Simulation summary

formula  space group  functional  B0 [GPa]  lab value
Rh8Al  I4/mmm  GGA-PBEsol  270  -
TiTaNi2Si4  Pmm2  GGA-PBEsol  169  -
Zr4Ta2Si5  C2/m  GGA-PBEsol  107  -
arsenic (As)  P2_1/c  vdW-DF2  22  As (R-3m): bulk modulus = 41.2 GPa (single crystal, single-crystal X-ray diffraction in helium at room temperature)
Zr2PdPtGe2  Pmc2_1  MACE-MPA-0 (machine-learned potential)  162  -
MnIr5  P2/m  PET-OMat-S (machine-learned potential)  233  -
TiCuAl  P-6m2  GGA-PBEsol  131  -
LiRhS2  P-3m1  MACE-MPA-0 (machine-learned potential)  71  -